With HSE06, we obtain for a sheet of CdCl2-type manganese dichloride (3-layer-thick film) (remark: not the ground state) a maximum site-projected spin moment of 4.574 Bohr magnetons.
In experiments on GeCrTe3 (R-3), the ordered moment is 3 μB (layered van der Waals crystal, ferromagnetic, single crystal, for Cr, 10 K, magnetization). Calculations on GeCrTe3 (R-3) with LDA+U yield a maximum site-projected spin moment of 3.405 Bohr magnetons.